DFT results

We ran r2SCAN+D3(BJ) on InNaTe₂ (space group R3̄m) and found that its calculated minimum vertical band gap is 0.639 eV.
When K₃PS₃ (space group R3m) is calculated with r²SCAN, the calculated band gap is 3.05 eV.
We ran LDA on damiaoite (In₂Pt) and found that its cell volume per atom is 21.2 Å3/atom. In the lab, it shows a volume of 21.48 Å³/atom (diffraction).
When SnIn₂S (space group I4̄2d) is calculated with N12, the cell volume per atom is 30.9 Å3/atom.